Calculated properties

When Ir2HfMg in P4/mmm is calculated with DFT-PBEsol, the softest optical mode frequency at q = 0 (negative if unstable) is 125.5 cm-1.
When YbBr2 (010) in Pnnm (16.9 Å thin film) is calculated with DFT-PBEsol (remark: doubtful: two programs disagree under PBEsol; 4f levels left out), the ionisation energy is 7.38 eV.
When a lithium-for-titanium substitution (12-fold site) in Ti5Se4 in I4/m (4% Li-doped) is calculated with r²SCAN+D3(BJ)-ATM, the DOS near E_F (about ±0.4 eV) is 0.703 states/eV per atom.
We ran DFT (LDA) on a neutral vacancy on the tin sublattice (site 2 of 2) in PtSn2TiSe8 in P3m1 (simulation box of 36 atoms) (remark: doubtful: the moment doesn't fit the electron count, so bands are partly filled on this k-mesh) and found that its net μ_spin per cell is 1.083 μB and its maximum local spin moment is 0.147 μB.
When Cs2TeCl4I2 (101) in I4/mmm (6.3 Å thin film) is calculated with PET-OMat-S (machine-learned potential), the γ_surf is 0.02 J/m2.
When a cadmium-for-aluminum substitution (site 1 of 2) in AlIn3As4 in Pm (1/4 substitution) is calculated with r²SCAN+D3(BJ)-ATM (remark: doubtful), the energy of substitution is 1.29 eV.
When HfSTe in Pm is calculated with rev-vdW-DF2, the average volume per atom is 26.5 A^3/atom.
We ran DFT-HSE06 on Cd2OSe (110) in Cmc2_1 (3.6 Å thin film) and found that its calculated min. direct gap is 2.938 eV.
We ran r²SCAN+D3(BJ) on a strontium-for-lutetium substitution in scheelite-type VLuO4 (1/4 substitution) and found that its net μ_spin per cell is 1 μB and its maximum local spin moment is 0.168 μB.
When AuVNb2 (110) in P4/mmm (4.6 Å thin film) is calculated with HISS (remark: doubtful: it includes the strain energy of another functional's geometry), the γ_surf is 1.97 J/m2.
When neutral antisite phosphorus on the indium sublattice in Al3InPAs3 in Pmm2 (simulation box of 32 atoms) is calculated with r²SCAN+D3(BJ), the calculated largest gap near E_F is 0.471 eV.
When CdMg2N2 in I4/mmm is calculated with DFT-PBEsol, the E_form is -0.35 eV/atom.
When Ge substituting for O (4-fold site) in fergusonite YNbO4 in C2/c (1 in 16) is calculated with DFT (LDA), the calculated largest gap near E_F is 1.861 eV and the calculated HOMO-LUMO energy gap ΔE_HL is 0.498 eV. Experimentally, undoped YNbO4 (monoclinic fergusonite, C2/c) has a band gap of 4.55 eV (powder, UV-vis diffuse reflectance).
We ran vdW-DF2 on neutral oxygen at an interstitial site in Mo2C in Pnnm (supercell of 24 atoms, under molybdenum-rich conditions) (remark: doubtful: it includes the strain energy of another functional's geometry) and found that its defect formation energy is -0.24 eV.
When Pb substituting for Y (site 2 of 2) in Y2MnSnO6 in R3 (1 in 8) is calculated with DFT-r2SCAN, the unit-cell edge length a is 5.596 Å, the lattice constant c is 14.28 Å, the average bond length at the dopant site (6 nearest neighbors) is 2.545 Å and the per-atom volume change ΔV/V_0 is -1.233 %.
We ran DFT-r2SCAN on Sc5AsSe4 in Immm and found that its average volume per atom is 20.4 A^3/atom.
When a cadmium-for-indium substitution in PbIn2HgCl4 in C2/m (1/6 substitution) is calculated with DFT (LDA) (remark: doubtful: it includes the strain energy of another functional's geometry), the energy of substitution is 0.36 eV.
When Sc3AsTe in P2_1/m is calculated with OFR2, the DOS near E_F (about ±0.2 eV) is 0.802 states/eV per atom.
We ran DFT-r2SCAN on a neutral vacancy on the hafnium sublattice (next to 3 S and 3 Se) in a sheet of Hf2S3Se (36-atom simulation cell, with respect to the elemental phases) and found that its defect formation energy is 8.42 eV.
When CuBaSbTe3 in P2_1/m is calculated with N12-SX, the calculated band gap is 1.10 eV.
When Cu5LaBa2S6 in C2/m is calculated with AM05, the calculated largest gap near E_F is 0.915 eV and the calculated HOMO-LUMO energy gap ΔE_HL is 0.915 eV.
When a neutral Mg vacancy in MgMoF6 in R-3 (32-atom cell, from the pure elements) is calculated with DFT-PBEsol (remark: doubtful), the defect formation energy is 4.79 eV.
We ran DFT-HSE06 on a silicon-for-phosphorus substitution (site 4 of 4) in B3P2Sb in P3m1 (1/16 substitution) (remark: doubtful) and found that its energy of substitution is 0.98 eV.
When Ga3FeMg2 (010) in Cmcm (8.5 Å thin film) is calculated with DFT-r2SCAN, the DOS near E_F (about ±0.2 eV) is 0.435 states/eV per atom and the maximum local spin moment is 2.751 μB.
When neutral antisite aluminum on the magnesium sublattice in Al9Sc2Mg in P4/mmm (48-atom simulation cell, with respect to the elemental phases) is calculated with DFT-r2SCAN, the defect formation energy is 0.34 eV.
When Sc5PSe4 in I4/m is calculated with DFT-HSE06, the DOS near E_F (about ±0.2 eV) is 0.346 states/eV per atom.
When a niobium-for-copper substitution in orthorhombic CuSrO2 (1/8 substitution) is calculated with AM05, the DOS near E_F (about ±0.4 eV) is 0.263 states/eV per atom.
When Mn substituting for Ir (site 1 of 2) in TaIr in Pmma (1 in 12) is calculated with DFT (LDA) (remark: doubtful: it includes the strain energy of another functional's geometry), the energy of substitution is 1.69 eV.
We ran DFT (LDA) on Mo2AsP2 in Cm (remark: doubtful: it includes the strain energy of another functional's geometry) and found that its E_form is -0.47 eV/atom.
We ran HSEsol on a two-dimensional (2D) nanosheet of PbB2O3F2 in P31m (1-layer-thick film) (remark: doubtful) and found that its ionisation energy is 12.21 eV.
When a silver-for-titanium substitution (site 5 of 5) in Ti5Zr3Si8 in Pm (20% Ag-doped) is calculated with DFT (LDA), the DOS near E_F (about ±0.4 eV) is 0.538 states/eV per atom.
When the (010) surface of Ti5TaN6 in C2/m (9.0 Å film) is calculated with DFT-HSE06 (remark: doubtful: it includes the strain energy of another functional's geometry), the γ_surf is 2.59 J/m2.